Relaxed structures from a DFT study of interstitial Cu in GeSe2 (I-42d)

They can include metastable forms and reference structures, such as a clean host or a free molecule. Learned potentials proposed many of the starting structures, and made any amorphous part.

A periodic cell (CuGe16Se32, charge +1), relaxed in r2SCAN+rVV10:
49
Lattice="-11.5864 0 0 0 -11.5864 0 -5.7932 -5.7932 9.6418" pbc="T T T"
Ge -0.021 -5.761 0.016
Ge -5.757 -0.024 0.007
Se -10.199 -10.176 1.198
Se -4.302 -10.147 1.167
Se -7.185 -7.212 1.184
Se -1.484 -7.224 1.167
Se -10.194 -4.29 1.21
Se -7.172 -1.495 1.2
Se -4.281 -4.391 1.337
Se -1.517 -1.425 1.325
Ge -11.606 -8.663 2.373
Ge -5.774 -8.716 2.367
Ge -11.626 -2.923 2.495
Ge -5.745 -2.866 2.488
Se -7.258 -10.153 3.526
Se -10.124 -7.229 3.536
Se -10.155 -13.045 3.634
Se -13.017 -10.096 3.618
Se -4.359 -7.28 3.612
Se -7.226 -4.329 3.615
Se -4.315 -13.018 3.704
Se -13.05 -4.364 3.708
Ge -8.68 -8.686 4.722
Ge -2.901 -8.69 4.826
Ge -8.684 -2.896 4.818
Ge -14.478 -14.483 4.916
Se -10.152 -10.105 5.931
Se -7.213 -7.256 5.927
Se -7.243 -13.018 6.003
Se -4.314 -10.167 6.023
Se -13.076 -7.237 6.045
Se -10.125 -4.361 6.005
Se -13.016 -13.051 6.107
Se -4.359 -4.331 6.101
Ge -8.712 -11.542 7.133
Ge -8.658 -5.834 7.138
Ge -14.454 -11.568 7.267
Ge -14.513 -5.808 7.274
Se -7.196 -10.087 8.304
Se -10.177 -7.296 8.301
Se -13.004 -15.979 8.445
Se -7.292 -15.995 8.435
Se -10.079 -12.967 8.425
Se -15.948 -12.984 8.456
Se -13.013 -10.1 8.466
Se -15.948 -7.275 8.477
Ge -11.549 -11.555 9.624
Cu -8.696 -8.702 9.622
Ge -5.834 -5.827 9.634

A periodic cell (CuGe16Se32, charge +3), relaxed in r2SCAN+rVV10 with forces of up to 0.11 eV/Å left:
49
Lattice="-11.5864 0 0 0 -11.5864 0 -5.7932 -5.7932 9.6418" pbc="T T T"
Ge -11.438 -5.782 0.102
Cu -2.413 -3.569 0.934
Se -7.302 -1.503 1.092
Se -10.104 -10.185 1.185
Se -4.417 -10.172 1.162
Se -7.327 -7.273 1.227
Se -1.357 -7.247 1.207
Se -9.974 -4.308 1.264
Se -1.313 -1.404 1.311
Se -4.516 -4.546 1.497
Ge -5.88 -8.762 2.394
Ge -11.538 -8.739 2.417
Ge -11.363 -2.841 2.491
Ge -5.867 -2.758 2.469
Se -13.173 -4.229 3.288
Se -4.337 -12.926 3.577
Se -13.005 -10.205 3.57
Se -7.297 -10.214 3.627
Se -4.381 -7.344 3.578
Se -10.125 -7.285 3.651
Se -7.225 -4.243 3.707
Se -10.064 -12.954 3.779
Ge -2.947 -14.43 4.779
Ge -2.907 -8.766 4.761
Ge -8.671 -8.719 4.855
Ge -8.638 -14.418 4.987
Se -13.046 -7.257 5.907
Se -4.361 -4.369 5.892
Se -13 -13.096 5.989
Se -4.332 -10.197 6.004
Se -7.219 -7.259 6.02
Se -10.136 -4.366 6.021
Se -10.132 -10.128 6.123
Se -7.19 -12.984 6.197
Ge -14.494 -5.8 7.114
Ge -14.454 -11.633 7.187
Ge -8.684 -5.837 7.225
Ge -8.699 -11.555 7.352
Se -13.002 -15.969 8.293
Se -15.934 -7.244 8.337
Se -7.295 -15.926 8.431
Se -12.989 -10.174 8.361
Se -15.889 -13.036 8.451
Se -7.158 -10.079 8.548
Se -10.114 -7.299 8.457
Se -10.05 -13.044 8.584
Ge -5.743 -5.736 9.517
Ge -11.673 -11.672 9.633
Ge -11.633 -5.823 9.578

A periodic cell (CuGe16Se32, charge -1), relaxed in r2SCAN+rVV10 with forces of up to 0.15 eV/Å left:
49
Lattice="-11.5864 0 0 0 -11.5864 0 -5.7932 -5.7932 9.6418" pbc="T T T"
Ge -5.808 -11.549 0.008
Ge -11.41 -5.721 0.014
Ge -11.545 -11.531 0.071
Ge -6.153 -5.827 0.098
Se -4.541 -4.366 1.081
Se -1.394 -1.457 1.197
Se -7.266 -1.382 1.214
Se -10.093 -10.112 1.302
Se -4.434 -10.092 1.258
Se -1.296 -7.114 1.279
Se -10.013 -4.277 1.251
Se -7.542 -7.247 1.417
Ge -5.918 -8.623 2.423
Ge -11.547 -2.908 2.431
Ge -5.81 -2.821 2.442
Ge -11.567 -8.702 2.524
Se -4.079 -13.055 3.364
Se -7.187 -4.439 3.464
Se -10.085 -13.109 3.649
Se -13.091 -10.124 3.631
Se -4.366 -7.201 3.562
Se -12.988 -4.377 3.621
Se -7.247 -10.084 3.694
Se -10.198 -7.288 3.835
Ge -8.497 -2.959 4.74
Ge -2.971 -8.663 4.799
Ge -14.424 -2.893 4.774
Ge -8.726 -8.754 4.991
Se -6.826 -13.036 5.288
Se -4.414 -10.152 5.95
Se -13.024 -12.979 5.971
Se -13.085 -7.246 6.01
Se -4.34 -4.261 6.006
Se -7.233 -7.228 6.085
Se -9.996 -4.206 6.123
Se -9.989 -10.288 6.19
Ge -8.416 -12.088 7.033
Ge -14.536 -11.582 7.159
Ge -14.485 -5.733 7.19
Ge -8.646 -5.761 7.284
Se -13.012 -15.903 8.391
Se -15.94 -13.051 8.38
Se -13.241 -10.107 8.449
Se -15.915 -7.133 8.444
Se -7.21 -15.896 8.509
Se -7.228 -10.249 8.494
Se -10.129 -7.191 8.457
Se -10.572 -13.059 8.601
Cu -8.831 -11.752 9.482

A periodic cell (CuGe16Se32, atomic moments summing to 0.7 μB), relaxed in r2SCAN+rVV10 with forces of up to 0.11 eV/Å left:
49
Lattice="-11.5864 0 0 0 -11.5864 0 -5.7932 -5.7932 9.6418" pbc="T T T"
Ge -11.556 -11.56 0.045
Ge -5.809 -11.564 0.029
Ge -6.057 -5.856 0
Se -4.48 -4.391 1.026
Se -9.998 -4.216 1.193
Se -7.246 -1.438 1.225
Se -1.407 -1.436 1.234
Se -10.108 -10.122 1.261
Se -4.403 -10.118 1.268
Se -7.433 -7.264 1.329
Se -1.241 -7.044 1.337
Ge -5.874 -8.659 2.431
Ge -11.556 -2.909 2.42
Ge -5.802 -2.921 2.399
Ge -11.542 -8.719 2.51
Se -4.267 -13.075 3.505
Se -13.097 -10.117 3.596
Se -4.36 -7.211 3.564
Se -13.032 -4.38 3.571
Se -7.201 -4.439 3.556
Se -10.107 -13.095 3.663
Se -7.262 -10.092 3.697
Se -10.171 -7.228 3.738
Ge -2.949 -8.659 4.803
Ge -8.571 -2.954 4.773
Ge -14.438 -2.906 4.77
Ge -8.7 -8.658 4.922
Se -7.001 -13.062 5.686
Se -13.02 -12.979 5.924
Se -4.402 -10.14 5.961
Se -13.08 -7.24 6.021
Se -4.311 -4.279 6.039
Se -10.117 -10.098 6.123
Se -7.226 -7.229 6.112
Se -10.046 -4.291 6.08
Ge -8.63 -11.793 7.019
Ge -14.518 -11.593 7.126
Ge -14.483 -5.758 7.235
Ge -8.657 -5.763 7.305
Se -13.008 -15.915 8.419
Se -15.913 -13.057 8.365
Se -13.181 -10.136 8.405
Se -7.217 -15.895 8.514
Se -10.421 -13.115 8.472
Se -7.233 -10.235 8.523
Se -15.915 -7.195 8.453
Se -10.127 -7.2 8.485
Cu -8.728 -11.851 9.496
Ge -17.155 -11.517 9.639

A periodic cell (CuGe16Se32, charge +2, atomic moments summing to 0.7 μB), relaxed in r2SCAN+rVV10 with forces of up to 0.10 eV/Å left:
49
Lattice="-11.5864 0 0 0 -11.5864 0 -5.7932 -5.7932 9.6418" pbc="T T T"
Ge -11.444 -5.795 0.09
Cu -2.41 -3.574 0.913
Se -7.287 -1.488 1.106
Se -10.122 -10.193 1.189
Se -4.41 -10.156 1.157
Se -7.306 -7.273 1.226
Se -1.355 -7.238 1.22
Se -9.982 -4.324 1.262
Se -1.307 -1.413 1.307
Se -4.519 -4.538 1.487
Ge -11.542 -8.737 2.422
Ge -5.855 -8.75 2.402
Ge -11.366 -2.853 2.483
Ge -5.865 -2.767 2.47
Se -13.183 -4.228 3.28
Se -4.346 -12.929 3.58
Se -13.017 -10.19 3.574
Se -7.271 -10.207 3.622
Se -10.121 -7.294 3.648
Se -4.377 -7.33 3.598
Se -7.226 -4.245 3.711
Se -10.088 -12.966 3.782
Ge -2.949 -14.427 4.772
Ge -2.9 -8.752 4.771
Ge -8.668 -8.731 4.838
Ge -8.654 -14.431 4.973
Se -13.049 -7.245 5.918
Se -4.349 -4.358 5.916
Se -13.009 -13.091 5.986
Se -4.319 -10.194 6.011
Se -7.233 -7.259 6.017
Se -10.14 -4.351 6.042
Se -10.12 -10.123 6.113
Se -7.197 -13.003 6.186
Ge -14.485 -5.799 7.131
Ge -14.45 -11.636 7.195
Ge -8.695 -5.836 7.219
Ge -8.696 -11.558 7.327
Se -13.024 -15.961 8.331
Se -15.939 -7.251 8.331
Se -7.289 -15.938 8.428
Se -15.892 -13.045 8.446
Se -12.996 -10.178 8.373
Se -7.149 -10.093 8.527
Se -10.125 -7.288 8.457
Se -10.045 -13.032 8.575
Ge -5.745 -5.752 9.515
Ge -11.665 -11.668 9.626
Ge -11.623 -5.812 9.582

A periodic cell (CuGe16Se32, charge -1), relaxed in r2SCAN+rVV10 with forces of up to 0.11 eV/Å left:
49
Lattice="-11.5864 0 0 0 -11.5864 0 -5.7932 -5.7932 9.6418" pbc="T T T"
Ge -5.91 -5.872 0.257
Ge -11.475 -11.475 0.4
Se -7.604 -7.606 1.036
Se -9.717 -9.669 1.061
Se -4.417 -10.179 1.163
Se -1.356 -7.196 1.176
Se -10.228 -4.271 1.234
Se -7.17 -1.509 1.212
Se -4.224 -4.309 1.306
Se -1.663 -1.548 1.293
Ge -6.002 -8.808 2.318
Ge -11.333 -8.538 2.332
Ge -11.747 -2.925 2.48
Ge -5.696 -2.871 2.48
Se -12.887 -10.07 3.332
Se -4.432 -7.33 3.373
Se -7.224 -4.354 3.541
Se -10.178 -13.063 3.56
Se -4.383 -13.027 3.822
Se -7.238 -10.211 3.774
Se -10.137 -7.135 3.813
Se -13.015 -4.388 3.842
Ge -2.859 -8.703 4.557
Ge -8.692 -2.91 4.756
Ge -8.676 -8.676 4.867
Ge -14.497 -14.503 4.972
Se -4.225 -10.142 5.848
Se -13.153 -7.221 5.857
Se -7.297 -13.021 5.963
Se -10.195 -10.091 6.03
Se -7.158 -7.263 6.036
Se -10.057 -4.369 6.034
Se -13.003 -13.058 6.124
Se -4.406 -4.31 6.169
Ge -8.803 -11.619 7.194
Ge -14.389 -11.468 7.213
Ge -14.61 -5.92 7.247
Ge -8.541 -5.76 7.241
Se -7.207 -10.106 8.202
Se -10.143 -7.298 8.228
Se -12.968 -16.118 8.278
Se -15.978 -12.864 8.297
Se -12.998 -10.11 8.521
Se -7.236 -15.968 8.581
Se -10.109 -12.98 8.564
Se -15.967 -7.241 8.6
Cu -8.7 -8.76 9.539
Ge -5.806 -11.486 9.601
Ge -11.558 -5.893 9.592

A periodic cell (CuGe16Se32, charge +1), relaxed in HSE06:
49
Lattice="-11.5864 0 0 0 -11.5864 0 -5.7932 -5.7932 9.6418" pbc="T T T"
Ge -0.032 -5.758 0.017
Ge -5.756 -0.027 0.013
Se -10.214 -10.177 1.196
Se -4.313 -10.155 1.174
Se -7.168 -7.216 1.181
Se -1.471 -7.224 1.173
Se -10.201 -4.303 1.21
Se -7.167 -1.493 1.203
Se -4.306 -4.397 1.342
Se -1.483 -1.408 1.345
Ge -11.61 -8.668 2.373
Ge -5.768 -8.712 2.367
Ge -11.618 -2.924 2.49
Ge -5.754 -2.872 2.484
Se -7.253 -10.128 3.533
Se -10.125 -7.245 3.53
Se -10.15 -13.054 3.623
Se -13.021 -10.086 3.619
Se -4.352 -7.286 3.605
Se -7.228 -4.317 3.623
Se -4.31 -13.038 3.683
Se -13.053 -4.34 3.701
Ge -8.687 -8.685 4.728
Ge -2.903 -8.689 4.827
Ge -8.691 -2.895 4.816
Ge -14.483 -14.483 4.915
Se -10.129 -10.11 5.95
Se -7.234 -7.266 5.945
Se -7.254 -13.028 6.004
Se -4.305 -10.162 6.024
Se -13.081 -7.24 6.042
Se -10.117 -4.357 6.006
Se -13.031 -13.053 6.105
Se -4.347 -4.337 6.097
Ge -8.706 -11.556 7.142
Ge -8.663 -5.826 7.139
Ge -14.457 -11.567 7.262
Ge -14.508 -5.812 7.266
Se -7.191 -10.107 8.291
Se -10.184 -7.267 8.294
Se -13.003 -16.002 8.446
Se -7.285 -16.002 8.425
Se -10.088 -12.959 8.43
Se -15.948 -12.958 8.464
Se -13.011 -10.115 8.454
Se -15.946 -7.256 8.473
Ge -11.552 -11.551 9.624
Cu -8.688 -8.691 9.63
Ge -5.835 -5.826 9.629

A periodic cell (CuGe16Se32, net moment 1 μB), relaxed in HSE06:
49
Lattice="-11.5864 0 0 0 -11.5864 0 -5.7932 -5.7932 9.6418" pbc="T T T"
Ge -11.559 -11.555 0.041
Ge -5.81 -11.567 0.027
Ge -6.064 -5.861 0.006
Se -4.532 -4.38 1.057
Se -10.012 -4.23 1.203
Se -7.245 -1.439 1.215
Se -1.385 -1.442 1.228
Se -10.116 -10.131 1.26
Se -4.424 -10.123 1.273
Se -7.426 -7.255 1.342
Se -1.204 -7.074 1.337
Ge -5.873 -8.656 2.433
Ge -11.539 -2.899 2.421
Ge -5.812 -2.895 2.404
Ge -11.532 -8.728 2.515
Se -4.253 -13.088 3.491
Se -7.199 -4.415 3.541
Se -13.093 -10.102 3.605
Se -4.364 -7.224 3.57
Se -13 -4.356 3.586
Se -10.085 -13.099 3.652
Se -7.261 -10.072 3.701
Se -10.167 -7.233 3.721
Ge -2.95 -8.656 4.803
Ge -8.573 -2.956 4.773
Ge -14.44 -2.911 4.768
Ge -8.704 -8.651 4.918
Se -7.012 -13.091 5.708
Se -13.04 -12.988 5.927
Se -4.389 -10.147 5.944
Se -13.088 -7.247 6.026
Se -4.3 -4.293 6.023
Se -10.11 -10.083 6.11
Se -7.241 -7.228 6.111
Se -10.041 -4.291 6.07
Ge -8.64 -11.787 7.022
Ge -14.519 -11.587 7.122
Ge -14.48 -5.759 7.229
Ge -8.66 -5.758 7.295
Se -13.009 -15.93 8.417
Se -15.901 -13.03 8.377
Se -13.168 -10.154 8.396
Se -15.918 -7.177 8.45
Se -7.218 -15.91 8.505
Se -10.448 -13.111 8.485
Se -7.23 -10.244 8.514
Se -10.121 -7.182 8.486
Cu -8.73 -11.864 9.526
Ge -17.171 -11.508 9.638

A periodic cell (CuGe16Se32, charge -1), relaxed in HSE06:
49
Lattice="-11.5864 0 0 0 -11.5864 0 -5.7932 -5.7932 9.6418" pbc="T T T"
Ge -5.815 -11.544 0.01
Ge -11.417 -5.722 0.009
Ge -11.541 -11.541 0.059
Ge -6.178 -5.832 0.1
Se -4.594 -4.36 1.086
Se -1.37 -1.462 1.203
Se -7.256 -1.385 1.215
Se -10.122 -10.116 1.301
Se -4.446 -10.093 1.262
Se -1.264 -7.128 1.28
Se -10.024 -4.291 1.252
Se -7.537 -7.222 1.464
Ge -5.915 -8.623 2.426
Ge -11.535 -2.914 2.43
Ge -5.816 -2.816 2.446
Ge -11.566 -8.705 2.536
Se -4.082 -13.072 3.367
Se -7.188 -4.43 3.457
Se -10.082 -13.119 3.647
Se -13.101 -10.116 3.627
Se -4.358 -7.222 3.552
Se -12.973 -4.365 3.626
Se -7.237 -10.069 3.709
Se -10.197 -7.293 3.829
Ge -8.487 -2.944 4.725
Ge -2.978 -8.673 4.8
Ge -14.414 -2.895 4.773
Ge -8.73 -8.754 4.989
Se -6.827 -13.017 5.249
Se -13.025 -12.979 5.962
Se -4.413 -10.157 5.951
Se -13.108 -7.242 6
Se -4.317 -4.257 6.01
Se -7.262 -7.227 6.08
Se -9.97 -4.179 6.124
Se -9.954 -10.289 6.212
Ge -8.411 -12.104 7.022
Ge -14.533 -11.583 7.147
Ge -14.485 -5.735 7.198
Ge -8.652 -5.753 7.284
Se -13 -15.91 8.374
Se -15.921 -13.029 8.388
Se -13.255 -10.119 8.448
Se -15.905 -7.146 8.447
Se -7.217 -15.916 8.518
Se -7.223 -10.276 8.477
Se -10.131 -7.168 8.466
Se -10.589 -13.041 8.597
Cu -8.842 -11.743 9.493

A periodic cell (CuGe16Se32, charge +3), relaxed in HSE06 with forces of up to 0.12 eV/Å left:
49
Lattice="-11.5864 0 0 0 -11.5864 0 -5.7932 -5.7932 9.6418" pbc="T T T"
Ge -11.455 -5.785 0.111
Cu -2.427 -3.544 0.919
Se -7.284 -1.508 1.106
Se -10.118 -10.193 1.191
Se -4.42 -10.176 1.165
Se -7.306 -7.271 1.223
Se -1.361 -7.254 1.205
Se -9.992 -4.316 1.264
Se -1.299 -1.396 1.322
Se -4.527 -4.541 1.494
Ge -5.865 -8.751 2.39
Ge -11.555 -8.75 2.411
Ge -11.376 -2.856 2.491
Ge -5.856 -2.758 2.48
Se -13.184 -4.216 3.292
Se -4.325 -12.936 3.583
Se -13.015 -10.2 3.577
Se -7.282 -10.184 3.628
Se -10.13 -7.309 3.633
Se -4.371 -7.344 3.578
Se -7.215 -4.233 3.71
Se -10.072 -12.973 3.765
Ge -2.952 -14.435 4.792
Ge -2.906 -8.758 4.766
Ge -8.675 -8.716 4.852
Ge -8.648 -14.423 4.976
Se -13.04 -7.257 5.903
Se -4.346 -4.389 5.892
Se -13.022 -13.088 5.989
Se -4.316 -10.196 6.005
Se -7.223 -7.271 6.026
Se -10.117 -4.364 6.034
Se -10.126 -10.119 6.121
Se -7.213 -12.992 6.192
Ge -14.481 -5.809 7.114
Ge -14.451 -11.623 7.198
Ge -8.678 -5.841 7.22
Ge -8.707 -11.551 7.34
Se -12.999 -15.986 8.293
Se -15.937 -7.226 8.337
Se -7.292 -15.936 8.426
Se -12.978 -10.18 8.365
Se -10.121 -7.28 8.449
Se -15.896 -13.01 8.455
Se -7.154 -10.103 8.528
Se -10.046 -13.029 8.583
Ge -5.75 -5.738 9.519
Ge -11.662 -11.666 9.632
Ge -11.634 -5.821 9.587

A periodic cell (CuGe16Se32, charge +3, net moment 2 μB), relaxed in HSE06:
49
Lattice="-11.5864 0 0 0 -11.5864 0 -5.7932 -5.7932 9.6418" pbc="T T T"
Ge -11.477 -5.779 0.056
Ge -5.774 -0.041 0.054
Cu -2.543 -3.431 0.876
Se -7.258 -7.402 1.13
Se -10.133 -10.224 1.172
Se -4.345 -10.169 1.218
Se -1.349 -7.241 1.189
Se -10.02 -4.332 1.236
Se -7.29 -1.471 1.17
Se -1.294 -1.406 1.314
Se -4.565 -4.576 1.497
Ge -5.787 -8.763 2.446
Ge -11.51 -8.688 2.386
Ge -11.393 -2.889 2.469
Ge -5.905 -2.811 2.51
Se -13.26 -4.201 3.23
Se -4.395 -12.958 3.598
Se -7.249 -10.188 3.632
Se -12.942 -10.113 3.603
Se -10.017 -7.269 3.564
Se -4.369 -7.302 3.634
Se -7.271 -4.293 3.734
Se -10.138 -13.021 3.793
Ge -2.965 -14.415 4.778
Ge -14.432 -8.689 4.781
Ge -8.638 -8.72 4.842
Ge -8.718 -14.475 4.985
Se -12.997 -7.171 5.92
Se -13.022 -13.092 5.979
Se -4.258 -10.162 5.973
Se -7.237 -7.234 6.032
Se -4.329 -4.333 5.965
Se -10.108 -10.101 6.08
Se -10.186 -4.454 6.053
Se -7.256 -13.063 6.179
Ge -14.449 -5.755 7.146
Ge -14.446 -11.62 7.184
Ge -8.701 -11.543 7.286
Ge -8.718 -5.894 7.274
Se -15.887 -7.214 8.327
Se -12.912 -15.95 8.363
Se -7.325 -15.967 8.443
Se -15.913 -13.006 8.42
Se -13.005 -10.184 8.383
Se -10.049 -13.026 8.518
Se -7.18 -10.095 8.497
Se -10.164 -7.332 8.5
Ge -5.754 -5.763 9.488
Ge -11.667 -11.684 9.581

A periodic cell (CuGe16Se32, charge +2, net moment 1 μB), relaxed in HSE06 with forces of up to 0.13 eV/Å left:
49
Lattice="-11.5864 0 0 0 -11.5864 0 -5.7932 -5.7932 9.6418" pbc="T T T"
Ge -11.467 -5.793 0.091
Cu -2.443 -3.532 0.917
Se -7.264 -1.489 1.121
Se -10.146 -10.217 1.195
Se -4.406 -10.157 1.17
Se -7.278 -7.273 1.222
Se -1.359 -7.236 1.221
Se -9.999 -4.337 1.257
Se -1.279 -1.42 1.315
Se -4.532 -4.562 1.492
Ge -11.554 -8.743 2.414
Ge -5.836 -8.741 2.406
Ge -11.362 -2.873 2.489
Ge -5.855 -2.78 2.472
Se -13.202 -4.202 3.283
Se -4.344 -12.942 3.572
Se -13.022 -10.17 3.582
Se -7.263 -10.178 3.619
Se -10.12 -7.314 3.621
Se -4.371 -7.331 3.609
Se -7.212 -4.244 3.717
Se -10.093 -12.995 3.78
Ge -2.964 -14.419 4.788
Ge -8.668 -8.724 4.831
Ge -2.892 -8.737 4.779
Ge -8.653 -14.447 4.97
Se -13.039 -7.244 5.92
Se -4.331 -4.367 5.927
Se -13.027 -13.087 5.991
Se -4.297 -10.187 6.011
Se -7.245 -7.259 6.017
Se -10.112 -10.118 6.098
Se -10.128 -4.344 6.061
Se -7.218 -13.009 6.181
Ge -14.462 -5.806 7.129
Ge -14.446 -11.62 7.2
Ge -8.701 -5.843 7.215
Ge -8.708 -11.559 7.303
Se -15.934 -7.235 8.32
Se -13.03 -15.975 8.355
Se -7.29 -15.954 8.42
Se -15.899 -13.01 8.449
Se -12.981 -10.187 8.379
Se -10.141 -7.266 8.449
Se -7.172 -10.105 8.516
Se -10.041 -13.029 8.558
Ge -5.747 -5.76 9.494
Ge -11.653 -11.681 9.609
Ge -11.616 -5.805 9.601

A periodic cell (CuGe16Se32, charge -1), relaxed in HSE06:
49
Lattice="-11.5864 0 0 0 -11.5864 0 -5.7932 -5.7932 9.6418" pbc="T T T"
Ge -5.903 -5.889 0.222
Ge -11.461 -11.456 0.397
Se -7.571 -7.599 1.045
Se -9.703 -9.622 1.073
Se -4.437 -10.186 1.181
Se -1.338 -7.194 1.183
Se -10.24 -4.279 1.226
Se -7.168 -1.51 1.196
Se -4.281 -4.335 1.313
Se -1.637 -1.559 1.294
Ge -5.989 -8.802 2.338
Ge -11.328 -8.533 2.341
Ge -11.741 -2.933 2.47
Ge -5.719 -2.87 2.473
Se -12.885 -10.052 3.343
Se -4.424 -7.342 3.396
Se -10.186 -13.083 3.56
Se -7.228 -4.337 3.556
Se -4.379 -13.046 3.791
Se -7.229 -10.186 3.789
Se -10.143 -7.145 3.831
Se -13.011 -4.381 3.828
Ge -2.85 -8.703 4.567
Ge -8.702 -2.91 4.758
Ge -14.494 -14.505 4.941
Ge -8.68 -8.671 4.872
Se -4.213 -10.142 5.845
Se -13.158 -7.231 5.872
Se -7.316 -13.028 5.965
Se -10.174 -10.104 6.027
Se -10.051 -4.37 6.027
Se -13.034 -13.053 6.101
Se -7.193 -7.266 6.06
Se -4.375 -4.319 6.14
Ge -8.788 -11.619 7.193
Ge -14.404 -11.479 7.207
Ge -14.591 -5.909 7.244
Ge -8.556 -5.747 7.252
Se -7.206 -10.132 8.212
Se -10.154 -7.262 8.234
Se -12.974 -16.109 8.292
Se -15.972 -12.868 8.303
Se -12.993 -10.142 8.505
Se -7.234 -15.972 8.572
Se -10.101 -12.977 8.551
Se -15.963 -7.211 8.58
Ge -5.802 -11.498 9.598
Cu -8.722 -8.768 9.555
Ge -11.567 -5.881 9.594

A periodic cell (CuGe16Se32, charge +2, net moment 1 μB), relaxed in DD-RSH-CAM:
49
Lattice="-11.5864 0 0 0 -11.5864 0 -5.7932 -5.7932 9.6418" pbc="T T T"
Ge -5.834 -11.575 0.081
Ge -11.509 -5.839 0.111
Cu -2.877 -2.918 0.053
Se -4.361 -10.169 1.236
Se -7.202 -7.241 1.227
Se -10.108 -4.325 1.236
Se -7.229 -1.507 1.207
Se -10.139 -10.21 1.259
Se -1.389 -7.266 1.25
Se -4.41 -4.457 1.318
Se -1.358 -1.402 1.332
Ge -11.552 -8.727 2.45
Ge -5.783 -8.7 2.434
Ge -11.536 -2.973 2.519
Ge -5.808 -2.862 2.494
Se -4.27 -13.058 3.59
Se -7.219 -10.134 3.634
Se -10.1 -7.285 3.622
Se -4.332 -7.28 3.624
Se -13.043 -4.378 3.634
Se -10.119 -13.079 3.672
Se -13.004 -10.135 3.652
Se -7.202 -4.337 3.676
Ge -14.475 -8.708 4.822
Ge -8.663 -8.709 4.826
Ge -8.667 -14.501 4.869
Ge -14.462 -2.919 4.853
Se -13.04 -13.057 6.043
Se -4.313 -10.168 6.01
Se -13.057 -7.263 6.026
Se -10.094 -4.386 6.039
Se -4.314 -4.356 6.034
Se -7.236 -13.049 6.058
Se -10.106 -10.13 6.059
Se -7.217 -7.303 6.072
Ge -14.478 -11.6 7.214
Ge -8.706 -11.62 7.207
Ge -14.469 -5.81 7.222
Ge -8.625 -5.803 7.2
Se -13.009 -15.982 8.431
Se -15.928 -13.007 8.445
Se -13.002 -10.179 8.401
Se -7.139 -10.205 8.396
Se -15.918 -7.24 8.428
Se -10.2 -7.21 8.376
Se -7.27 -15.967 8.491
Se -10.063 -13.044 8.485
Ge -11.613 -11.657 9.573
Ge -17.326 -5.775 9.596

A periodic cell (CuGe16Se32, charge +1), relaxed in DD-RSH-CAM:
49
Lattice="-11.5864 0 0 0 -11.5864 0 -5.7932 -5.7932 9.6418" pbc="T T T"
Ge -0.009 -5.779 0.011
Ge -5.776 -0.012 0.005
Se -10.203 -10.152 1.188
Se -4.33 -10.158 1.177
Se -7.175 -7.235 1.174
Se -1.463 -7.222 1.171
Se -10.212 -4.307 1.216
Se -7.162 -1.488 1.204
Se -4.347 -4.426 1.356
Se -1.448 -1.378 1.354
Ge -11.609 -8.666 2.374
Ge -5.769 -8.708 2.373
Ge -11.609 -2.91 2.493
Ge -5.766 -2.88 2.488
Se -7.247 -10.127 3.542
Se -10.127 -7.257 3.546
Se -10.138 -13.053 3.627
Se -13.021 -10.082 3.615
Se -4.349 -7.286 3.604
Se -7.234 -4.322 3.627
Se -4.314 -13.042 3.671
Se -13.046 -4.338 3.685
Ge -8.684 -8.69 4.736
Ge -2.902 -8.689 4.821
Ge -8.687 -2.895 4.817
Ge -14.481 -14.484 4.896
Se -7.257 -13.036 6.009
Se -4.297 -10.158 6.024
Se -10.127 -10.114 5.956
Se -7.25 -7.259 5.957
Se -13.091 -7.242 6.042
Se -10.117 -4.35 6.001
Se -13.053 -13.05 6.1
Se -4.328 -4.34 6.088
Ge -8.701 -11.562 7.141
Ge -8.671 -5.811 7.144
Ge -14.462 -11.563 7.269
Ge -14.504 -5.813 7.272
Se -7.161 -10.149 8.285
Se -10.212 -7.231 8.279
Se -7.278 -16.001 8.428
Se -10.09 -12.957 8.426
Se -13.022 -15.981 8.45
Se -15.927 -12.982 8.463
Se -13.008 -10.117 8.454
Se -15.946 -7.256 8.472
Ge -11.567 -11.565 9.622
Cu -8.69 -8.693 9.631
Ge -5.814 -5.811 9.63

A periodic cell (CuGe16Se32, net moment 1 μB), relaxed in DD-RSH-CAM with forces of up to 0.19 eV/Å left:
49
Lattice="-11.5864 0 0 0 -11.5864 0 -5.7932 -5.7932 9.6418" pbc="T T T"
Ge -11.558 -11.556 0.047
Ge -5.807 -11.566 0.02
Ge -6.071 -5.853 0
Se -4.551 -4.351 1.037
Se -10.021 -4.237 1.195
Se -7.252 -1.42 1.213
Se -1.385 -1.442 1.227
Se -10.101 -10.148 1.265
Se -4.438 -10.117 1.268
Se -7.422 -7.25 1.346
Se -1.181 -7.105 1.346
Ge -5.867 -8.643 2.435
Ge -11.542 -2.902 2.412
Ge -5.831 -2.887 2.402
Ge -11.506 -8.748 2.524
Se -4.262 -13.094 3.49
Se -7.213 -4.401 3.544
Se -10.089 -13.105 3.643
Se -13.079 -10.113 3.602
Se -4.357 -7.215 3.572
Se -13.002 -4.346 3.586
Se -7.255 -10.063 3.693
Se -10.149 -7.251 3.722
Ge -2.937 -8.656 4.787
Ge -8.582 -2.948 4.779
Ge -2.864 -2.914 4.766
Ge -8.687 -8.652 4.927
Se -7.03 -13.085 5.726
Se -13.053 -12.99 5.919
Se -4.372 -10.146 5.926
Se -13.086 -7.248 6.015
Se -4.309 -4.304 6.007
Se -10.092 -10.085 6.115
Se -7.241 -7.22 6.121
Se -10.034 -4.288 6.078
Ge -8.637 -11.783 7.043
Ge -14.523 -11.589 7.118
Ge -14.477 -5.757 7.21
Ge -8.658 -5.754 7.306
Se -13.009 -15.938 8.409
Se -15.898 -13.031 8.376
Se -13.177 -10.153 8.388
Se -15.915 -7.156 8.442
Se -7.21 -15.91 8.509
Se -10.466 -13.1 8.472
Se -7.233 -10.255 8.51
Se -10.121 -7.183 8.481
Cu -8.744 -11.889 9.617
Ge -17.177 -11.521 9.635
